DFT results

When MgZn3O4 (Pmm2) (+1.6% [100] uniaxial strain) is calculated with GW (G₀W₀@PBE), the calculated smallest direct gap is 2.380 eV. Experimentally, MgZn3O4 (alloy, P63mc) has a band gap of 3.83 eV (film, optical absorption). We ran PBE0@PBE on beta-P4S5 (applied [100]–[010] shear of +3.6%) and found that its calculated smallest direct gap is 3.852 eV. When Al2PAs (P3m1) (applied [1-100]–[0001] shear of +3.6%) is calculated with HSE06@PBE, the calculated smallest direct gap is 2.683 eV. When InGaPAs (Cm) ((001) biaxial strain, ε = -1.5%) is calculated with TASK, the calculated smallest direct gap is 1.250 eV.